First-principles data

Task: estimate the PET-OMat-S (machine-learned potential) result for MnZn2Te3 (Cm) (+1.6% uniaxial strain along [100]).
Answer: volume 30.4 Å³ per atom

Task: estimate the GFN1-xTB (tight binding) result for Ti$_{2}$CN (R-3m, #166) (+1.5% equibiaxial strain in (0001)).
Answer: volume 9.7 Å³ per atom

Task: estimate the PBE+D3(BJ) result for Al$_{4}$AsPS$_{3}$ (P-6m2, #187) (remark: doubtful: it includes the strain energy of another functional's geometry).
Answer: formation energy -0.49 eV per atom

Q: What does DFT (PBEsol) give for dititanium trioxide (Ti$_{2}$O$_{3}$) (R-3c, #167) (in the In$_{2}$O$_{3}$ lattice) (remark: doubtful)?
A: The density of states within about 0.2 eV of the Fermi level is 0.171 states/eV per atom.

Q: What does SCAN give for ScAl$_{5}$N$_{6}$ (P3m1, #156)?
A: The mean electron effective mass is 0.97 electron masses.

Task: estimate the SevenNet-l3i5 (machine-learned potential) result for Cd$_{2}$SO$_{4}$ (P2/c, #13) (remark: doubtful: it relaxed to a cell whose proportions differ from the given one's by over 8%).
Answer: lowest optical phonon at the zone centre (negative if imaginary) 25.97 cm⁻¹

Task: estimate the PBE+D3(BJ) result for lutetium oxide iodide (LuOI) (P4/nmm, #129) (+1% equibiaxial strain in (001)).
Answer: strain normal to the (001) plane -0.744 %

Task: estimate the rVV10 result for SnMo3Te8 (Pmm2).
Answer: formation energy -0.03 eV per atom

Q: What does DFT (PBE) give for Si$_{2}$CGe (R3m, #160) (+0.75% axial strain in the [11-20] direction)?
A: The lattice constant a is 3.454 Å, the lattice constant c is 17.86 Å, the density is 3.788 g/cm³, the mean distance to the nearest neighbour is 2.044 Å, the shortest distance from C to its first shell of neighbours is 1.914 Å and the longest distance from C to its first shell of neighbours is 2.072 Å.

Q: What does DFT (PBEsol) give for ruthenium oxide (RuO$_{2}$) (P4$_{2}$/mnm, #136) (+2.4% equibiaxial strain in (001))?
A: The density of states within about 0.2 eV of the Fermi level is 0.695 states/eV per atom, the energy relative to the unstrained cell is 14.37 meV/atom and the mean in-plane stress, positive in tension is 8.858 GPa.

Q: What does B3LYP give for AuCo$_{4}$GaS$_{8}$ (F-43m, #216) (at 2 GPa)?
A: The calculated smallest direct gap is 2.022 eV.

Task: estimate the GFN1-xTB (tight binding) result for ordered InP$_{0.25}$As$_{0.75}$ (Amm2, #38).
Answer: energy relative to the Pmm2 order 0.382 meV/atom

Task: estimate the DFT-LDA result for PtPdGeSi (Pm, #6) (at 7.5 GPa).
Answer: density of states within about 0.2 eV of the Fermi level 0.263 states/eV per atom

Q: What does MACE-MPA-0 (machine-learned potential) give for ordered InP$_{0.5}$Sb$_{0.5}$ (P3m1, #156) (-1% equibiaxial strain in (0001))?
A: The volume is 30.7 Å³ per atom.

Q: What does r2SCAN meta-GGA give for CaPbSn2O6 (Pmm2)?
A: The volume is 13.5 Å³ per atom.

Q: What does PET-OMAD-S+D3(BJ) (machine-learned potential) give for GeS2 (Ibam) (remark: doubtful: it relaxed to a cell whose proportions differ from the given one's by over 8%)?
A: The volume is 23.3 Å³ per atom.
When GeS2 (I-42d) is measured, the volume is 22.88 Å³/atom (diffraction).

Q: What does WC give for Co (Fm-3m)?
A: The volume is 10.5 Å³ per atom.
As measured, it has a volume of 11.17 Å³/atom (diffraction).

Q: What does DFT (PBEsol) give for Sc$_{3}$YB$_{2}$N$_{6}$ (Cm, #8) (-1% equibiaxial strain in (100))?
A: The calculated band gap is 2.01 eV.

Q: What does DFT (PBE) give for Hf$_{3}$CrC$_{2}$N$_{2}$ (P4mm, #99) (+0.5% equibiaxial strain in (001))?
A: The calculated band gap is 0.00 eV.

Task: estimate the PET-OMat-S (machine-learned potential) result for sodium tetrafluoroaurate(III) (NaAuF$_{4}$) (I4/mcm, #140) (+1% equibiaxial strain in (110)).
Answer: energy relative to the unstrained cell 0.647 meV/atom and mean in-plane stress, positive in tension 0.666 GPa

Q: What does rigid-ion Morse (force field) give for LiAlZr2O6 (Pmm2)?
A: The lowest optical phonon at the zone centre (negative if imaginary) is -295.4 cm⁻¹.

Q: What does PET-MAD-S 1.6 (machine-learned potential) give for NaCuSe (P4/nmm, #129) (-1.2% axial strain in the [110] direction)?
A: The energy relative to the unstrained cell is 0.384 meV/atom and the uniaxial stress, positive in tension is -0.576 GPa.

Task: estimate the rSCAN result for NbCrCN (P3m1).
Answer: density of states within about 0.2 eV of the Fermi level 0.488 states/eV per atom and mean Fermi velocity 2.723 10⁵ m/s

Task: estimate the PBE+U result for CdCoGaO$_{4}$ (Pnma, #62).
Answer: net magnetic moment 0.00 μB per atom

Q: What does DFT (PBE) give for ordered AlP$_{0.5}$As$_{0.5}$ (Cm, #8)?
A: The hole mass (harmonic mean over directions) is 0.291 m_e, the shear modulus (Hill average) is 43.31 GPa, the Young's modulus (Hill average) is 108.9 GPa, the Poisson's ratio (Hill average) is 0.257 and the Vickers hardness (empirical estimate) is 6.540 GPa.

Q: What does DFT-LDA give for ordered Sn$_{0.5}$Ge$_{0.5}$ (I-4m2, #119) (under biaxial strain of +1% in the (110) plane, other dimensions fixed)?
A: The density of states within about 0.2 eV of the Fermi level is 0.421 states/eV per atom, the mean Fermi velocity is 12.74 10⁵ m/s, the energy relative to the unstrained cell is 2.252 meV/atom and the mean in-plane stress, positive in tension is 1.529 GPa.

Task: estimate the DFT-LDA result for BaMnSb$_{2}$ (I4/mmm, #139) (remark: not the ground state).
Answer: density of states within about 0.2 eV of the Fermi level 0.934 states/eV per atom, spin polarisation near the Fermi level -15.76 % and largest spin moment on one atom 3.632 μB
When it is measured, the ordered moment is 3.95 μB (for Mn, at 4 K, by neutron diffraction, on a single crystal).

Q: What does GFN1-xTB (tight binding) give for NbW3S4Se4 (P3m1)?
A: The density of states within about 0.4 eV of the Fermi level is 0.285 states/eV per atom, the shear modulus (Hill average) is 29.56 GPa, the Young's modulus (Hill average) is 75.68 GPa, the elastic constant C11 is 172.0 GPa, the elastic constant C12 is 30.46 GPa and the elastic constant C13 is 13.25 GPa.

Q: What does HSE06@PBE give for an ultrathin sheet of SnBiInTe$_{4}$?
A: The calculated band gap is 0.61 eV.

Task: estimate the PET-OMat-S (machine-learned potential) result for InGa$_{5}$P$_{6}$ (P3m1, #156).
Answer: formation energy -0.36 eV per atom

Q: What does r2SCAN meta-GGA give for Nb2CN (R-3m)?
A: The density of states within about 0.2 eV of the Fermi level is 0.284 states/eV per atom and the mean Fermi velocity is 7.698 10⁵ m/s.

Task: estimate the bond-order (force field) result for Cd8Se3Te5 (Pm) (-3.6% uniaxial strain along [010], other dimensions held).
Answer: energy relative to the unstrained cell 8.153 meV/atom and uniaxial stress, positive in tension -2.355 GPa